Computed values

| crystal | symmetry | case | functional | remark | result | measured |
|---|---|---|---|---|---|---|
| Mo₄SSeTe₆ | - | 2D sheet | PBEsol | - | density of states within about 0.2 eV of the Fermi energy 0.328 states/eV per atom | - |
| monoclinic NbTiSi₄ | C2/m, #12 | +0.75% equibiaxial strain in (001) | LDA | - | density of states within about 0.4 eV of the Fermi energy 0.401 states/eV per atom; strain energy 1.235 meV/atom; average in-plane stress (tensile positive) 1.977 GPa | - |
| Ba2ZrSnO6 | Fm-3m | at 6 GPa | CHGNet 0.3.0 (machine-learned potential) | - | average volume per atom 14 A^3/atom | - |
| zinc-blende GeC | F-43m | +2.4% uniaxial strain along [111] | GFN1-xTB (tight binding) | - | strain energy 6.727 meV/atom; uniaxial normal stress (compression negative) 7.148 GPa | - |
| cubic hafnium orthosilicate (HfSiO₄) | F-43m, #216 | - | PBEsol | - | average volume per atom 23 A^3/atom | HfSiO4 (I41/amd): volume = 10.73 Å³/atom (diffraction) |
| orthorhombic bismuth selenobromide (BiSeBr) | Pnma, #62 | uniaxial strain ε = +0.8% along [100] | PBE+D3(BJ) | - | maximum distance from Br to its first-shell neighbors 3.068 Å | - |
| rocksalt zinc(II) oxide | Fm-3m, #225 | +2% equibiaxial strain in (111) | LDA | - | calculated minimum direct energy gap 2.235 eV | unstrained ZnO (adamantine, P63mc): band gap = 3.3 eV (300 K) |
| cubic niobium dioxide (NbO₂) | Fm-3m, #225 | at 6 GPa | WC | - | density of states within about 0.2 eV of the Fermi energy 1.164 states/eV per atom; ⟨v_F⟩ 1.920 10⁵ m/s | - |
| Mg2PBr | R3m | - | SevenNet-0 (machine-learned potential) | - | average volume per atom 27 A^3/atom | - |
| orthorhombic SnSi₃O₈ | Immm, #71 | - | rigid-ion Morse (force field) | - | average volume per atom 9 A^3/atom | - |
| monoclinic Li₇NbAs₄ | C2/c, #15 | - | r2SCAN | - | average volume per atom 19 A^3/atom | - |
| rhombohedral GeSn₅C₂ | R3m, #160 | - | PET-MAD-S 1.6 (machine-learned potential) | - | C11 88.78 GPa; C12 45.09 GPa; C13 44.75 GPa; C33 108.8 GPa; C44 -9.48 GPa | - |
| GeSiC2 | P63mc | - | PBE | - | lowest ω_opt(Γ) (< 0 if imaginary) 125.8 1/cm; average electronic part of the relative permittivity 7.549; direction-averaged n(0) 2.748; birefringence n_∥ − n_⊥ relative to the optic axis 0.073 | - |
| rhombohedral InGaNAs | R3m, #160 | shear strain of +4.5% between the [0001] and [1-100] directions | LAK | doubtful: the k-mesh, or the interpolation on it, may be too coarse | density of states within about 0.2 eV of the Fermi energy 0.068 states/eV per atom | - |
| tetragonal BiSi₂TaO₈ | I-4m2, #119 | - | r2SCAN | - | electron effective mass m* 1.41 m_e | - |
| monoclinic HfW₂TiO₈ | P2/m, #10 | -2.4% equibiaxial strain in (001) | r2SCAN | - | average volume per atom 11 A^3/atom | - |